PET-OMat-S (machine-learned potential) gives GaTi6Sb (space group P-6m2, hexagonal) a volume of 17.1 Å³ per atom.

MACE-MPA-0 (machine-learned potential) gives Sn8AuPd (space group C222, orthorhombic) (+3% axial strain in the [010] direction) a volume of 25.6 Å³ per atom.

r2SCAN+D3(BJ) predicts that Zn2SSe (space group P3m1, trigonal) has a volume of 20.8 Å³ per atom.

DFT-PBEsol gives tetragonal molybdenum(IV) oxide a volume of 11.3 Å³ per atom. In experiments on MoO2 (P42/mnm), the volume is 11.02 Å³/atom (diffraction).

DFT (LDA) gives ScGaN2 (space group P-4m2) a volume of 12.6 Å³ per atom.

DFT-PBEsol gives Co8NbTa3 (space group R3m, rhombohedral) (alternating spin-up and spin-down (11-20) planes) a volume of 12.2 Å³ per atom.

DFT-PBE predicts that Ga4PN3 (space group P-43m) has a volume of 13.8 Å³ per atom.

CHGNet 0.3.0 (machine-learned potential) predicts that Co3Ge2 (space group P-6m2, hexagonal) (+1.5% axial strain in the [0001] direction) has a volume of 13.0 Å³ per atom.

MACE-MPA-0 (machine-learned potential) predicts that SnMnNP (space group P3m1, trigonal) (-0.5% axial strain in the [1-100] direction) has a volume of 16.7 Å³ per atom.

rev-vdW-DF2 predicts that TiSSe (space group P-3m1, trigonal) (pressure: 2 GPa) has a volume of 19.1 Å³ per atom.

DFT-r2SCAN gives CsCl-type ZnLa a volume of 26.5 Å³ per atom. In the lab, ZnLa (Pm-3m) shows a volume of 26.37 Å³/atom (diffraction).

DFT-PBEsol gives AlZr4SiC2 (space group Pm, monoclinic) (pressure: 20 GPa) a volume of 14.4 Å³ per atom.